Benchmark for C8H10O4 (P21)

Volume. Calculations give 8.314 Å³/atom with rVV10, 8.419 Å³/atom with r²SCAN+D3(BJ)-ATM, 8.331 Å³/atom with r²SCAN+D3(BJ) and 8.443 Å³/atom with HSE06+D3. In the lab it is 8.64 Å³/atom (291 K, diffraction).